DFT results

Formula & Space group & System & lab value & Theory & Calculated bandgap energy [eV] \\
\hline
lithium gallate (LiGaO$_{2}$) & Pna2$_{1}$ & on the r2SCAN structure & band gap = 5.6 eV (powder, optical band gap) & B3LYP & 5.43 \\
chalcopyrite AgAlSe2 & I-42d & on the r2SCAN structure & band gap = 2.55 eV (chalcopyrite) & an optimally tuned hybrid with spin-orbit coupling & 2.89 \\
rhombohedral silver tantalate & R3c & - & - & vdW-DF-cx & 1.83 \\
BGSe (BaGa$_{4}$Se$_{7}$) & Pc & on the r2SCAN+rVV10 structure & band gap = 2.64 eV & G₀W₀@r2SCAN, plus r2SCAN's shift by spin-orbit coupling & 3.00 \\
rhodium(III) sulfide (Rh$_{2}$S$_{3}$) & Pbcn & on the r2SCAN structure & band gap = 0.8 eV (300 K, thermal activation) & HSE06 & 1.17 \\
rhombohedral potassium iodate & R3m & - & KIO3 (P1): optical gap = 4.02 eV (single crystal, 298 K, optical absorption edge) & B3LYP & 4.40 \\
B1 calcium oxide & - & - & band gap = 6.9 eV (direct, optical) & revPBE & 3.74 \\
seligmannite (PbCuAsS$_{3}$) & - & - & band gap = 1.31 eV (orthorhombic) & PBEsol & 0.73 \\